## NbV₂O₆ (C2/m, No. 12)
r²SCAN+U results
formation enthalpy: -2.69 eV/atom

## CrNbO5 (P1)
r²SCAN+U+rVV10 results
formation enthalpy: -2.31 eV/atom

## Bi₂UO₆ (bismuth uranate) (P2₁/c, No. 14)
r2SCAN results
formation enthalpy: -2.23 eV/atom

## CuTe (copper(II) telluride) (P3̄m1, No. 164), ISPIN = 1
r²SCAN+rVV10 results
formation enthalpy: -0.07 eV/atom
expt.: CuTe (Pmmn): formation enthalpy = -23.19 kJ/mol (powder, 298 K, high-speed emf)

## TiNi₃ (R3̄m, No. 166)
r2SCAN results
formation enthalpy: -0.46 eV/atom
expt.: TiNi3 (hexagonal, P63/mmc): formation enthalpy = -33.5 kcal/mol (298 K)

## Mg₂Cr₂S₅ (C2/m, No. 12)
r²SCAN+rVV10 results
formation enthalpy: -1.31 eV/atom

## Fe3O2F5 (P21/c)
r²SCAN+U results
formation enthalpy: -2.30 eV/atom

## AgFe₂CrOF₈ (Pnma, No. 62)
r²SCAN+U results
formation enthalpy: -2.40 eV/atom

## hexagonal GST-225
vdW-DF3-opt2 results
formation enthalpy: -0.09 eV/atom
expt.: formation enthalpy = -96.16 kJ/mol (layered tetradymite-like, 298 K, silver-saturated, extrapolated from 455-505 K, EMF of galvanic cells)

## KLaNiN₂ (Pnma, No. 62)
r2SCAN results
formation enthalpy: -0.63 eV/atom

## CaFe₂ScN₃ (Cm, No. 8)
r2SCAN results
formation enthalpy: -0.84 eV/atom

## LiFe(O₂)₂ (P4₂/n, No. 86)
r²SCAN+U results
formation enthalpy: -0.87 eV/atom

## SrSmCrRuO₆ (P2/c, No. 13)
r2SCAN results
formation enthalpy: -2.58 eV/atom

## MgNb₂Si (Cm, No. 8)
r2SCAN results
formation enthalpy: -0.44 eV/atom

## Hf2TiO5 (P1)
r²SCAN+U results
formation enthalpy: -3.53 eV/atom

## Fe3VS4 (Cc)
r²SCAN+rVV10 results
formation enthalpy: -0.70 eV/atom

## VTc₂O₆ (P4₂/mnm, No. 136)
r²SCAN+U results
formation enthalpy: -2.01 eV/atom

## HfFe2 (I4/mmm)
r2SCAN results
formation enthalpy: -0.01 eV/atom

## FeCoCu2Be3 (I4mm)
r2SCAN results
formation enthalpy: -0.10 eV/atom

## CrNb₁₂O₉ (I4mm, No. 107)
r²SCANh results
formation enthalpy: -1.75 eV/atom

## Mg₄ScPS₄ (Cm, No. 8)
r2SCAN results
formation enthalpy: -1.60 eV/atom

## Mg₂HgO₃ (P3̄m1, No. 164)
r²SCAN+rVV10 results
formation enthalpy: -1.97 eV/atom

## FeInIrS₅ (P2/m, No. 10)
r²SCAN+rVV10 results
formation enthalpy: -0.55 eV/atom

## Sr2LaGaS5 (Pna21)
r2SCAN results
formation enthalpy: -1.98 eV/atom

## Sr₂YBiSe₅ (C2/m, No. 12)
r2SCAN results
formation enthalpy: -1.79 eV/atom

## NiCF₆ (P2₁, No. 4), ISPIN = 1
r²SCAN+rVV10 results
formation enthalpy: -1.60 eV/atom

## Cu₂CdSiSeS₃ (Cm, No. 8)
r2SCAN results
formation enthalpy: -0.59 eV/atom

## MnAlSi₂ (P2₁/m, No. 11)
r2SCAN results
formation enthalpy: -0.07 eV/atom

## ZrAg₄As₃ (P2₁/c, No. 14)
r²SCAN+rVV10 results
formation enthalpy: -0.32 eV/atom

## Co₂Au₂O₅ (C2/m, No. 12)
r²SCAN+U results
formation enthalpy: -0.74 eV/atom

## AgGeSiTe4 (P1)
r²SCAN+rVV10 results
formation enthalpy: -0.03 eV/atom

## RaOs₂O₆ (P2₁2₁2₁, No. 19)
r2SCAN results
formation enthalpy: -1.65 eV/atom